Calculations on RbScSeS in Pc (2 + 2 superlattice) with HSE yield a mass per unit volume of 3.853 g cm⁻³, an average nearest-neighbor distance ⟨dNN⟩ of 2.807 Å, a unit-cell parameter a of 8.125 Å, a unit-cell edge length b of 7.858 Å, a unit-cell edge length c of 6.787 Å and a β angle of the conventional unit cell of 106.1 °.
Calculations on Mn2CoNiSi2 in Pmc21 (1 + 1 superlattice) with LDA yield a DOS within ~0.4 eV of EF of 0.628 states/eV per atom, a spin polarisation near the Fermi level of -27.15 % and a largest atomic spin magnetic moment of 2.853 Bohr magnetons.
With GGA-PBEsol, we obtain for tetragonal CaRu2SiGe in I4mm, No. 107 a DOS within ~0.4 eV of EF of 0.471 states/eV per atom.
Calculations on orthorhombic CoB in Pnma, No. 62 with HSE yield an average volume per atom of 7 Å³ per atom. In experiments on it, the volume is 7.86 Å³/atom (diffraction).
Calculations on BaGaSb in P3m1 with GLLB-SC yield a directional harmonic mean hole mass ⟨1/mh*⟩⁻¹ of 0.340 m0.
Calculations on Ag2Sb2TeSe in P21/c (2 + 2 superlattice) with GGA-PBEsol yield an average volume per atom of 30 Å³ per atom.
Calculations on orthorhombic Zr3GaN in Cmcm, No. 63 with SevenNet-0 (machine-learned potential) yield an enthalpy of formation of -1.0 eV per atom.
With PBEsol+DMFT, we obtain for monoclinic Mn2Pd4SiGe in C2/m, No. 12 ((2,2) superlattice) a calculated energy gap of 0.0 eV.
Calculations on cubic Zr6CdIn in F4_132, No. 210 ((2,2) superlattice) with r²SCAN yield an enthalpy of formation of -0.2 eV per atom.
Calculations on RhIn2 in Fm-3m with MACE-MPA-0 (machine-learned potential) yield an average volume per atom of 22 Å³ per atom.
With rVV10, we obtain for HfTiS4 in P-3m1 (2 + 2 superlattice) (remark: doubtful: the gap is so narrow that the bands may be inverted) a directional harmonic mean hole mass ⟨1/mh*⟩⁻¹ of 0.678 m0.
With r²SCAN, we obtain for tetragonal ReAlSi in P4/nmm, No. 129 (remark: doubtful) an average electron effective mass of 0.49 m0.
Calculations on orthorhombic HfZrFeNi in Amm2, No. 38 with HSE yield a DOS within ~0.4 eV of EF of 0.560 states/eV per atom.
With GGA-PBEsol, we obtain for tetragonal MnCo2Al2Ga2 in P4/mmm, No. 123 ((2,2) superlattice) an average volume per atom of 13 Å³ per atom.
With vdW-DF-cx, we obtain for hexagonal Zr2PdAuGa2 in P-6m2, No. 187 ((1,1) superlattice) an average volume per atom of 17 Å³ per atom.
With r²SCAN+rVV10, we obtain for tetragonal Fe2Pt2NiAuCu2 in P-4m2, No. 115 ((1,1) superlattice) a DOS within ~0.4 eV of EF of 0.412 states/eV per atom, a spin polarisation near the Fermi level of -42.44 % and a largest atomic spin magnetic moment of 3.325 Bohr magnetons.
Calculations on orthorhombic RbKNb2O6 in Amm2, No. 38 ((1,1) superlattice) with GGA-PBEsol (remark: doubtful) yield a directional harmonic mean hole mass ⟨1/mh*⟩⁻¹ of 1.599 m0.
Calculations on ZrGeO4 in I41/amd with TM (remark: doubtful: it includes the strain energy of another functional's geometry) yield an enthalpy of formation of -2.7 eV per atom.
Calculations on BaLiAgGa in P21/m (2 + 2 superlattice) with r²SCAN yield a mass per unit volume of 5.034 g cm⁻³, an average nearest-neighbor distance ⟨dNN⟩ of 2.823 Å, a unit-cell parameter a of 7.850 Å, a unit-cell edge length b of 4.609 Å, a unit-cell edge length c of 12.13 Å and a β angle of the conventional unit cell of 104.6 °.
With r²SCAN, we obtain for orthorhombic PdPbS in Pca2_1, No. 29 a DOS within ~0.4 eV of EF of 0.258 states/eV per atom.
Calculations on orthorhombic Zr2NbVC2N2 in Pmm2, No. 25 ((1,1) superlattice) with r²SCAN yield an enthalpy of formation of -1.1 eV per atom.
With r²SCAN, we obtain for hexagonal CrP in P6_3/mmc, No. 194 a DOS within ~0.4 eV of EF of 0.532 states/eV per atom.
With LDA, we obtain for cubic Nb3Rh in Pm-3n, No. 223 a DOS within ~0.4 eV of EF of 0.943 states/eV per atom.
Calculations on monoclinic AgAuAl2 in Pm, No. 6 ((3,3) superlattice) with MACE-MPA-0 (machine-learned potential) yield an average volume per atom of 17 Å³ per atom.
Calculations on tetragonal Li2Cd2Ag in P4/m, No. 83 ((1,1) superlattice) with rSCAN yield a DOS within ~0.4 eV of EF of 0.300 states/eV per atom.
Calculations on an atomically thin sheet of GaAlSeS with LDA yield an enthalpy of formation of -0.7 eV per atom.
Calculations on ZrTiO4 in Pmn21 (2 + 2 superlattice) with HSE yield a calculated energy gap of 4.3 eV. As measured, ZrTiO4 (alloy, Pbcn) has a band gap of 3.65 eV (diffuse reflectance at room temperature).
With WC, we obtain for trigonal Ti6AlSn in P-3m1, No. 164 ((2,2) superlattice) a DOS within ~0.4 eV of EF of 1.121 states/eV per atom.
Calculations on BaPbTi2S6 in P4/mmm (2 + 2 superlattice) with PET-MAD-S 1.6 (machine-learned potential) yield an enthalpy of formation of -1.5 eV per atom.
Calculations on tetragonal YbPd2Pt in P4/mmm, No. 123 with HSE yield a calculated energy gap of 0.0 eV.
Calculations on K2BiSbS2Te2 in Pm (1 + 1 superlattice) with MACE-MPA-0 (machine-learned potential) yield an average volume per atom of 32 Å³ per atom.
Calculations on orthorhombic ordered GaAs0.5P0.5 in Pmc2_1, No. 26 ((1,1) superlattice) with HSE yield an average electron effective mass of 0.17 m0.